Calculated properties

| Formula | Symmetry | System | Method | Result | observed |
|---|---|---|---|---|---|
| NaNbO3 | R3c | - | DFT (LDA) | volume 11.5 Å3/atom | volume 11.93 Å³/atom (84 K, diffraction) |
| BiSbSeTe₂ | - | 2D form | r2SCAN+D3(BJ) | calculated largest E_g near the Fermi energy 0.776 eV; calculated E_LUMO − E_HOMO 0.776 eV | - |
| 2H-NbS2 | P63/mmc | neutral B interstitial, 24-atom cell | rev-vdW-DF2 | electronic DOS in a window of about ±0.4 eV centered on the Fermi energy 0.473 states/eV per atom | - |
| AlAs₂Ga₂P | P3m1, trigonal | - | DFT-PBE | harmonic mean of the directional hole effective masses 0.175 mₑ | - |